zinc-blende scandium phosphide; DFT (PBEsol); volume per atom 25.3 Å³/atom [lab value: ScP (Fm-3m): volume = 18.74 Å³/atom (diffraction)]